Calculated properties

According to PBEsol+U, ZrGd3O in #115 has a D(E) averaged from about 0.4 eV below to about 0.4 eV above EF of 0.936 states/eV per atom and a highest spin magnetic moment among all atomic sites of 6.983 Bohr magnetons. At the AM05 level, GaLi3 in #225 (external pressure of 3 GPa) shows a calculated band gap Eg of 0.00 eV. According to PET-OMAD-S (machine-learned potential), GaBP2 in #156 (under uniaxial strain of +2% in the [1-100] direction) has a volume per atom of 15.7 Å³/atom. According to hybrid DFT (HSE06), ordered Zr0.5Hf0.5Ir3 in #123 has a D(E) averaged from about 0.2 eV below to about 0.2 eV above EF of 0.489 states/eV per atom. At the optB88-vdW level, ordered V3Mo0.5W1.5 in #38 (cell parameters taken from Nb6MoW3) shows a D(E) averaged from about 0.2 eV below to about 0.2 eV above EF of 1.318 states/eV per atom. At the MN12-SX level, ordered Ge0.5Si0.5O2 in #65 ((010)-plane biaxial strain: -0.8%) shows a calculated direct gap Eg,dir of 5.415 eV. At the DFT (LDA) level, Cs2TaOBr5 in I4mm shows a conduction-band effective mass of 0.87 mₑ. As measured, Mn2AlB2 (Cmmm) has a volume of 9.35 Å³/atom (diffraction). At the PET-OMat-S (machine-learned potential) level, manganese aluminium boride MAB phase shows a volume per atom of 9.0 Å³/atom. At the PET-OMat-S+D3(BJ) (machine-learned potential) level, ordered In0.2Al0.8N in #166 ((0001)-plane biaxial strain: -0.8%) shows an E_strain of 2.315 meV/atom and an average in-plane stress (tensile positive) of -5.155 GPa. According to DFT (r2SCAN), RhCaO6Br in #149 has a directionally averaged hole effective mass (harmonic mean) of 1.766 mₑ. According to DFT (LDA), Hf2PdAl3 in R-3m has a D(E) averaged from about 0.2 eV below to about 0.2 eV above EF of 0.909 states/eV per atom. According to DFT-PBEsol, BiCdS2I in #12 has a conduction-band effective mass of 0.28 mₑ. According to r2SCAN+SOC, Zr2MgC in #166 has an E_f of -0.60 eV/atom. At the DFT (r2SCAN) level, calcium nitride fluoride (Ca2NF) in #227 shows an εs of 16.9. According to MACE-MPA-0 (machine-learned potential), ordered MnAl0.25In0.75 in #139 has a bulk modulus B of 84 GPa. According to DFT-PBEsol, Al3CuRu2W2 in #99 has a D(E) averaged from about 0.2 eV below to about 0.2 eV above EF of 0.631 states/eV per atom, a polycrystalline shear modulus in the Voigt-Reuss-Hill approximation of 76.07 GPa, an E_Hill of 200.7 GPa, an elastic tensor component C11 of 220.8 GPa, an elastic tensor component C12 of 153.2 GPa and an elastic tensor component C13 of 160.6 GPa.